Computed values

Calculations on antimony selenide (Sb$_2$Se$_3$) (space group P$\bar{3}$m1) with BLYP+D3 yield a theoretical band gap of 0.38 eV. As measured, Sb2Se3 (Pnma) has a band gap of 1.15 eV.
Calculations on the (100) facet of Ti$_2$NiZn$_5$ (space group I4/mmm) (t$_{film}$ = 3.8 Å) with PBEsol+SOC yield a theoretical band gap of 0.00 eV.
Calculations on LiSnAs (space group R$\bar{3}$m) with HSE03 yield a theoretical band gap of 0.00 eV.
Calculations on Rb$_2$GeClBr$_3$ (space group Immm) with rSCAN yield a theoretical band gap of 1.39 eV.
With HSE06+D3(BJ), we obtain for a 2D sheet of HfTaTi$_2$Se$_8$ (space group Cm) (2L) a theoretical band gap of 0.00 eV.
With HISS, we obtain for a 2D sheet of Sn$_3$S$_4$Se$_2$ (space group R3) (3L) a theoretical band gap of 1.92 eV.
Calculations on a sheet of Hf3Zr2S2Se8 (space group Cm) (1 layer) with HSEsol+SOC yield a theoretical band gap of 1.16 eV.
Calculations on NaO2Cl (space group C2/c) with HSE12 yield a theoretical band gap of 4.98 eV.
Calculations on a slab model of the (001) surface of BaSnBi$_2$ (around 9 Å in thickness, indices relative to the ordered structure's axes, outermost Bi exchanged for Sb) with HSE06 yield a theoretical band gap of 0.00 eV.
With HSE06, we obtain for the (100) facet of HfTi$_2$O (space group Cmmm) (t$_{film}$ = 6.9 Å) a theoretical band gap of 0.00 eV.
With HSE06, we obtain for PtPd$_3$Bi$_8$ (space group R$\bar{3}$) a theoretical band gap of 0.00 eV.
With PBEsol+DMFT, we obtain for the (11$\bar{2}$0) facet of VTa$_2$NbC$_4$ (space group R3m) (t$_{film}$ = 4.6 Å) a theoretical band gap of 0.00 eV.
Calculations on CsFe$_2$P$_2$ (space group I4/mmm) with HISS yield a theoretical band gap of 0.00 eV.
With TM, we obtain for TiSe2 (space group P63/mmc) a theoretical band gap of 0.00 eV. In the lab, TiSe2 (1T, normal state (1x1x1), P-3m1) shows a band gap of 0.07 eV (300 K, earlier equilibrium experiments).
With PBEsol+DMFT, we obtain for the (010) facet of TiW$_2$NbO$_8$ (space group Cmm2) (t$_{film}$ = 6.9 Å) a theoretical band gap of 0.00 eV.
Calculations on the (11$\bar{2}$0) facet of zinc cyanamide (ZnCN$_2$) (space group R$\bar{3}$m) (t$_{film}$ = 9.7 Å) with HSEsol yield a theoretical band gap of 3.13 eV. When bulk ZnCN2 (I-42d) is measured, the band gap is 4.32 eV (indirect gap).